With MS2, we obtain for lanthanum ferrite (LaFeO3) in Pm-3m, cubic a density of states within about 0.2 eV of the Fermi level of 0.733 states/eV per atom, a spin polarisation near the Fermi level of -100 % and a largest spin moment on one atom of 0.849 μB. When LaFeO3 (Pnma) is measured, the ordered moment is 3.77 μB (powder, for Fe, time-of-flight neutron diffraction).
Calculations on MgAl2CGe in P3m1, trigonal (+2.4% uniaxial strain along [0001]) with SCAN yield a density of states within about 0.2 eV of the Fermi level of 0.161 states/eV per atom.
With r2SCAN+rVV10, we obtain for Co3PtSi4 in R3, rhombohedral a density of states within about 0.2 eV of the Fermi level of 0.410 states/eV per atom.
Calculations on tetragonal cesium superoxide in I4/mmm, tetragonal (at 6 GPa) with rSCAN yield a density of states within about 0.2 eV of the Fermi level of 2.033 states/eV per atom and a mean Fermi velocity of 1.150 10⁵ m/s.
Calculations on LaCuPb in P63/mmc with WC (remark: doubtful) yield a density of states within about 0.2 eV of the Fermi level of 0.287 states/eV per atom.
With DFT-PBE, we obtain for Co3Pd in C2/m, monoclinic (on the lattice of Co3Cu) a density of states within about 0.2 eV of the Fermi level of 0.986 states/eV per atom, a mean Fermi velocity of 3.101 10⁵ m/s, a spin polarisation near the Fermi level of -72.19 % and a largest spin moment on one atom of 1.765 μB.
Calculations on Pb2BiNbO6 in P4/mmm, tetragonal with WC yield a density of states within about 0.2 eV of the Fermi level of 0.190 states/eV per atom.
Calculations on HfTaZr2Si4 in Pmmm, orthorhombic with DFT-PBE yield a density of states within about 0.2 eV of the Fermi level of 0.516 states/eV per atom.
Calculations on tantalum ditelluride (TaTe2) in P63/mmc, hexagonal with PBE+D3(BJ) yield a density of states within about 0.2 eV of the Fermi level of 0.922 states/eV per atom.
Calculations on InZnAs in F-43m, cubic (on the lattice of LiZnAs) with PBE+D3 yield a density of states within about 0.2 eV of the Fermi level of 0.266 states/eV per atom and a mean Fermi velocity of 11.15 10⁵ m/s.
With TPSS, we obtain for WMo in Cmmm (-1.6% uniaxial strain along [001]) a density of states within about 0.2 eV of the Fermi level of 0.528 states/eV per atom and a mean Fermi velocity of 7.674 10⁵ m/s.
With DFT (LDA), we obtain for copper scandium oxide (CuScO2) in P4/mmm, tetragonal a density of states within about 0.2 eV of the Fermi level of 0.276 states/eV per atom and a mean Fermi velocity of 5.390 10⁵ m/s.
With DFT (LDA), we obtain for a 2D sheet of HfZrTaSe6 a density of states within about 0.2 eV of the Fermi level of 0.331 states/eV per atom.
Calculations on HfTaNb2Si4 in Pmmm, orthorhombic (at 20 GPa) with revPBE yield a density of states within about 0.2 eV of the Fermi level of 0.430 states/eV per atom.
Calculations on ReAsF in P-6m2 (at 1 GPa) with r2SCAN+rVV10 yield a density of states within about 0.2 eV of the Fermi level of 0.666 states/eV per atom.
With WC, we obtain for IrAgCuIn in Pmmm, orthorhombic (-2.25% biaxial strain in the (001) plane) a density of states within about 0.2 eV of the Fermi level of 0.268 states/eV per atom and a mean Fermi velocity of 6.713 10⁵ m/s.